Calculated properties

RPBE run on rutile WO2 in P42/mnm, no. 136, +2.4% biaxial strain in the (001) plane (remark: doubtful) finished: density of states within about 0.2 eV of the Fermi level = 0.233 states/eV per atom
PBEsol run on Al3 Sn1 in Pm-3n, no. 223 finished: volume = 20 Å³ per atom
PBEsol run on Fe1 Nb1 O6 Sr2 in P4/mmm, no. 123 finished: magnetic moment = 0.3 μB per atom
GLLB-SC run on ordered Hf0.5Ti0.5O2 in P-421m, no. 113 finished: hole mass (harmonic mean over directions) = 3.015 m_e
PBEsol+D3 run on Al2 N1 P1 in P-4m2, no. 115 (remark: doubtful) finished: density of states within about 0.2 eV of the Fermi level = 0.107 states/eV per atom
PBE run on Si5Ge3Sn2 in R3m, -1.5% biaxial strain in the (0001) plane finished: lattice constant a = 4.029 Å, lattice constant c = 50.53 Å, density = 4.178 g/cm³, mean distance to the nearest neighbour = 2.443 Å, shortest distance from Sn to its first shell of neighbours = 2.533 Å, longest distance from Sn to its first shell of neighbours = 2.676 Å
PBEsol run on SiGe in P3m1, +3.6% biaxial strain in the (0001) plane, other dimensions held finished: lowest optical phonon at the zone centre (negative if imaginary) = 64.94 cm⁻¹
LDA run on Ag1 K1 O1 in I4/mmm, no. 139 finished: calculated smallest direct gap = 1.746 eV
PBE run on Cr5 Se8 in P-3m1, no. 164, at 2 GPa finished: volume = 19 Å³ per atom
r2SCAN run on Cd2 Mg1 S1 Se2 in I-4m2, no. 119 finished: volume = 27 Å³ per atom
optB88-vdW run on Hf1 S3 Se1 Sn1 in P3m1, no. 156, -1.2% uniaxial strain along [1-100] (remark: doubtful) finished: electron effective mass = 0.44 electron masses
PET-OMAD-S (machine-learned potential) run on Se4 Sn1 Zr1 in Cmmm, no. 65 finished: volume = 26 Å³ per atom
r2SCAN run on perovskite KZnF3 in Pm-3m, no. 221, -2.25% uniaxial strain along [001] (remark: doubtful) finished: hole mass (harmonic mean over directions) = 1.117 m_e
EAM (force field) run on L10 AuCu (remark: doubtful: it relaxed to a cell whose proportions differ from the given one's by over 8%) finished: volume = 14 Å³ per atom; vs observed: volume 14.39 Å³/atom (diffraction)
PBEsol run on Ni1 Pt3 Si4 in R3, no. 146 finished: density of states within about 0.2 eV of the Fermi level = 0.336 states/eV per atom
r2SCAN run on brannerite-type ZnV2O6, -2.4% biaxial strain in the (001) plane, other dimensions held finished: mean distance to the nearest neighbour = 1.736 Å, shortest distance from Zn to its first shell of neighbours = 1.948 Å, longest distance from Zn to its first shell of neighbours = 2.172 Å
PBEsol run on orthorhombic Ba2LaCu3O7, +2% biaxial strain in the (001) plane, other dimensions held finished: calculated band gap = 0.0 eV
r2SCAN+D3(BJ) run on YV3O6 in R3 finished: formation energy = -2.9 eV per atom
PBEsol run on Cu2NiPbS4 in I-4 finished: formation energy = -0.3 eV per atom
LDA run on ordered Ga0.5Al0.5As0.5Sb0.5 in R3m, no. 160, +2% biaxial strain in the (0001) plane finished: volume = 26 Å³ per atom
HSE06@PBE run on Nb2 O5 in Pmm2, no. 25 finished: calculated band gap = 3.3 eV; vs observed: Nb2 O5 (phase not stated): band gap 3.4 eV (n-type)
PBEsol run on Hf4 O12 Sn1 Zn3 in Im-3, no. 204 finished: calculated smallest direct gap = 3.665 eV
PBEsol run on RbCs4I3Br2 in P4/mmm finished: lowest optical phonon at the zone centre (negative if imaginary) = 19.47 cm⁻¹
PBE run on Ni1 P4 Si3 in I-42m, no. 121, at 4 GPa finished: lowest optical phonon at the zone centre (negative if imaginary) = 127.8 cm⁻¹